Simulation summary

Within GGA-PBEsol, ZrHg3 [Pm-3m] is found to have a density of states within about 0.2 eV of the Fermi level of 0.844 states/eV per atom and a mean Fermi velocity of 3.831 10⁵ m/s.
CsLa2CAs [P4mm] was studied in GGA-PBEsol, where its density of states within about 0.2 eV of the Fermi level equals 0.573 states/eV per atom.
Within PET-OMat-S (machine-learned potential), PtAlPb [Imma] (remark: without LO-TO splitting) is found to have a top optical phonon of 237 cm⁻¹.
Within vdW-DF-C09, ordered NbAs0.5P0.5 [Imm2] (biaxially strained by +1.6% in the (001) plane) is found to have an energy relative to the unstrained cell of 8.880 meV/atom and a mean in-plane stress, positive in tension of 5.275 GPa.
GaAlS3 [Cm] was studied in GGA-PBEsol, where its energy of formation equals -0.8 eV per atom.
MnCoPdNi [Pmm2] (biaxially strained by +1% in the (010) plane) was studied in GGA-PBEsol, where its volume equals 12 Å³ per atom.
Within PW91, InPt [Pm-3m] (keeping the InRh lattice) is found to have a density of states within about 0.2 eV of the Fermi level of 0.353 states/eV per atom and a mean Fermi velocity of 10.23 10⁵ m/s.
Within r²SCAN, Ge2Si [Cmcm] is found to have a volume of 22 Å³ per atom.
Within PET-OMat-S (machine-learned potential), ZrWSe8 [P422] is found to have a shear modulus (Hill average) of 35.34 GPa, a Young's modulus (Hill average) of 85.85 GPa, an elastic constant C11 of 115.5 GPa, an elastic constant C12 of 23.93 GPa, an elastic constant C13 of 12.53 GPa and an elastic constant C33 of 122.5 GPa.
tolbachite (CuCl2) [C2/m] was studied in rev-vdW-DF2, where its volume equals 21 Å³ per atom. As measured, it has a volume of 21.92 Å³/atom (diffraction).
ordered Sr0.5Ba0.5TiO3 [P4/mmm] (biaxially strained by +1% in the (001) plane) was studied in r²SCAN+D3(BJ), where its calculated smallest direct gap equals 2.433 eV. In experiments on Sr0.5Ba0.5TiO3 (alloy, Pm-3m), the smallest direct gap is 3.96 eV (film, optical transmittance).
Within MACE-MPA-0 (machine-learned potential), GaAl2Sb2As [Imm2] is found to have a bulk modulus of 54 GPa.